Benchmark for C15 GdNi2

Net moment: calculated: PBEsol+U 0 μB/atom; WC 0 μB/atom; DFT (r2SCAN) 2.353 μB/atom; DFT (PBE) 0 μB/atom; DFT (LDA) 0 μB/atom; MS-B86bl 0 μB/atom; DFT (PBEsol) 0 μB/atom | experiment: 2.37 μB (saturation moment per atom, cubic Laves, 4.2 K); 2.206 μB (saturation moment per atom, polycrystal, 5 K, magnetisation isotherm); 2.307 μB (saturation moment per atom, magnetization)
Debye temperature: calculated: DFT (r2SCAN) 297 K | experiment: 245 K (MgCu2 type, calorimetric, Debye fit above the Curie point, corrected for 5 at.% oxide, heat capacity fit)
Lattice constant a: calculated: DFT (PBEsol) 7.077 Å | experiment: 7.206 Å; 7.213 Å (polycrystal, powder X-ray diffraction); 7.213 Å (C15); 7.2 Å (C15 Laves (MgCu2 type))